{"formula": "potassium zinc phosphide (K4ZnP2)", "sg": "R-3m, rhombohedral", "xc": "HSEsol", "theoretical largest eigenvalue gap in the neighborhood of the Fermi level [eV]": 1.642, "theoretical energy gap between occupied and unoccupied states [eV]": 1.642}
{"formula": "rock-salt lead selenide", "xc": "HSE06", "theoretical energy band gap [eV]": 0.91, "expt.": "band gap = 0.26 eV (NaCl type, at L)"}
{"formula": "platinum(II) sulfide", "sg": "P42/mmc, tetragonal", "case": "(101) surface plane, 12.1 Å thick film", "xc": "PBEsol", "ionisation energy [eV]": 5.38}
{"formula": "intermetallic Ir2Al9", "sg": "P21/c, monoclinic", "xc": "PBE", "lattice parameter a [angstrom]": 6.398, "length of lattice vector b [angstrom]": 6.472, "unit cell dimension c [angstrom]": 8.765, "density ρ [g cm⁻³]": 5.762, "nearest-neighbor distance averaged over all atoms [angstrom]": 2.539, "angle β between the conventional lattice vectors a and c [degrees]": 95.02, "expt.": "a = 6.378 Å (X-ray diffraction, on the paper's own axes)"}
{"formula": "SnSSe", "sg": "Imma, orthorhombic", "case": "(110) surface plane, 8.0 Å thick film", "xc": "r2SCAN", "E_surf [J/m2]": 0.33}
{"formula": "tungsten molybdenum silicide (WMoSi4)", "sg": "C2/m, monoclinic", "xc": "rev-vdW-DF2", "density of states within about 0.4 eV of the Fermi energy [states/eV per atom]": 0.120}
{"formula": "HfGe2SiO8", "sg": "Pmmm, orthorhombic", "case": "Ga on the Ge site (Ga_Ge) (site 1 of 2), on 1 of 6 sublattice sites", "xc": "MACE-MPA-0 (machine-learned potential)", "energy of substitution [eV]": 0.40}
{"formula": "Sn3GeSi2N8", "sg": "Pm", "case": "B substituting for Si (site 1 of 2), 1 in 4", "xc": "LDA", "lattice parameter a [angstrom]": 8.096, "length of lattice vector b [angstrom]": 3.199, "unit cell dimension c [angstrom]": 8.199, "mean distance between the dopant and its 4 nearest neighbours [angstrom]": 1.780, "relative change in volume per atom [%]": 0.389}
{"formula": "shcherbinaite (vanadium pentoxide)", "case": "two-dimensional structure, 1L nanosheet", "xc": "LDA", "cleaving energy [J/m2]": 0.51}
{"formula": "intermetallic CoCuAl2", "sg": "P4/mmm, tetragonal", "xc": "SevenNet-0 (machine-learned potential)", "average volume per atom [A^3/atom]": 12.6}
{"formula": "Cd4SO3", "sg": "Pm-3m, cubic", "xc": "RPBE", "remark": "doubtful: the cell and its end members may not have kept one structure", "ΔH_mix relative to CdO (Fm-3m) and CdS (Fm-3m) [meV/atom]": 128.5}
{"formula": "hafnium zirconium sulfide (HfZrS4)", "sg": "P21/m, monoclinic", "case": "two-dimensional structure, 2 layers thick", "xc": "vdW-DF", "directionally averaged hole effective mass (harmonic mean) [m0]": 0.267}
{"formula": "LaYSb2Te2", "sg": "P4mm, tetragonal", "case": "neutral interstitial Te (Te_i), 24-atom supercell, referenced to the pure elements", "xc": "PBEsol", "remark": "doubtful", "formation energy [eV]": 3.40}
{"formula": "Ge2Si", "sg": "Cmcm, orthorhombic", "case": "(001) surface plane, 13.1 Å layer with hydrogen surface passivation", "xc": "PBE", "slab thickness between the outermost non-H nuclei [angstrom]": 10.64, "shortest distance between non-H atoms [angstrom]": 2.381}
{"formula": "intermetallic AgCu2Al2", "sg": "R3m, rhombohedral", "case": "Hg on the Al site (Hg_Al) (next to 3 Ag, 6 Al and 3 Cu), on 1 of 14 sublattice sites", "xc": "PBE", "density of states within about 0.4 eV of the Fermi energy [states/eV per atom]": 0.322}
{"formula": "PbGeBr2I2", "sg": "P2/m, monoclinic", "case": "two-dimensional structure, 3 layers thick", "xc": "rVV10", "cleaving energy [J/m2]": 0.27}